With PET-MAD-S 1.6 (machine-learned potential), we obtain for NiZnGa2 in P-3m1, trigonal (under 6 GPa) an atomic volume of 15 Å^3/atom. In experiments on BaTiO3 (Pm-3m), the volume is 12.89 Å³/atom (diffraction). Calculations on cubic BaTiO3 in Pm-3m, cubic with DFT-PBEsol yield an atomic volume of 13 Å^3/atom.